Computed values

* CsKNb2O6 in P4/mmm: r2SCAN meta-GGA electron effective mass m* 0.42 mₑ
* K3RbF4 in Cmmm: PET-MAD-S 1.6 (machine-learned potential) shear modulus (VRH average) 18.98 GPa, polycrystalline Young's modulus (Hill) 48.11 GPa
* TaNbN2 in Pmm2: DFT (PBE) volume per atom 10.9 Å^3/atom
* HfWO4 in P21, +3.6% [100] uniaxial strain: DFT (PBE) calculated VBM–CBM gap 0.00 eV
* CuPt-ordered GaAlAs2 in R3m, +1.5% [0001] uniaxial strain, lateral dimensions fixed: PET-OMat-S+D3(BJ) (machine-learned potential) E_strained − E_unstrained 2.173 meV/atom, σ (uniaxial, tension positive) 2.028 GPa
* platinum diphosphide (PtP2) in Pa-3, constrained to the PtAs2 lattice: DFT (PBE) shear modulus (VRH average) 81.81 GPa, polycrystalline Young's modulus (Hill) 174.5 GPa, second-order elastic constant C11 203.1 GPa, second-order elastic constant C12 -0.95 GPa, second-order elastic constant C44 70.55 GPa
* germanium (Ge) in Pm-3m, 10 GPa: PET-OMAD-S (machine-learned potential) shear modulus (VRH average) 34.89 GPa, polycrystalline Young's modulus (Hill) 95.80 GPa, second-order elastic constant C11 260.2 GPa, second-order elastic constant C12 58.43 GPa, second-order elastic constant C44 13.83 GPa [measured: Ge (Fd-3m) at ambient pressure: shear modulus = 54.8 GPa, Young's modulus = 131.7 GPa (298 K)]
* Ca2Pd2Ge in Fdd2, (100)-plane biaxial strain: +1%: TPSS mean density of states in a window of roughly ±0.2 eV centred on E_F 0.336 states/eV per atom
* LiCaMg2 in P4/mmm, (001)-plane biaxial strain: +3.6%: PBE+D3(BJ) mean density of states in a window of roughly ±0.2 eV centred on E_F 0.563 states/eV per atom, mean in-plane stress σ_∥ (positive = tensile) 1.460 GPa
* γ-TaNO, (001)-plane biaxial strain: +2%: PET-OMAD-S (machine-learned potential) volume per atom 13.8 Å^3/atom [measured: unstrained TaNO (C2/m): volume = 13.51 Å³/atom (diffraction)]
* Mg2HgIn2Ga in Pm, on the lattice of Mg2HgIn2Pb: DFT (PBEsol) calculated VBM–CBM gap 0.00 eV
* CdZnO2 in Cm, -1% biaxial strain in the (001) plane: DFT (PBEsol) lattice parameter a 17.38 angstrom, unit-cell edge length b 3.327 angstrom, lattice parameter c 6.027 angstrom, ρ_calc 6.308 g cm⁻³, mean NN distance 2.022 angstrom, min. Zn–1NN distance 1.953 angstrom